Benchmark for Ca5In2Sb6 (Pbam)

Band gap
- calculated, r2SCAN: 0.41 eV
- calculated, HSE06: 0.63 eV
- calculated, HSE06+D3: 0.58 eV
- calculated, r2SCAN+rVV10: 0.37 eV
- calculated, G0W0 with spin-orbit coupling: 0.73 eV
- lab: 0.64 eV (optical gap, Ca5Ga2As6 type, optical absorption)

Bulk modulus
- calculated, r2SCAN+rVV10: 41 GPa
- lab: 38.2 GPa (speed of sound)

Density
- calculated, HSE06+D3: 5.18 g/cm³
- calculated, r2SCAN+rVV10: 4.91 g/cm³
- calculated, r2SCAN: 4.81 g/cm³
- lab: 4.87 g/cm³ (orthorhombic, X-ray density)
- lab: 4.9 g/cm³ (theoretical density from unit cell)

Lattice thermal conductivity at 300 K
- calculated, r2SCAN+rVV10: 1.4 W/(m K)
- calculated, Boltzmann equation in r2SCAN+rVV10: 1.42 W/(m K)
- lab: 1.4 W/(m K) (thermal conductivity, 300 K)
- lab: 1.1 W/(m K) (thermal conductivity, polycrystal, 320 K, less the electrons' part)

Shear modulus
- calculated, r2SCAN+rVV10: 24 GPa
- lab: 21.9 GPa (speed of sound)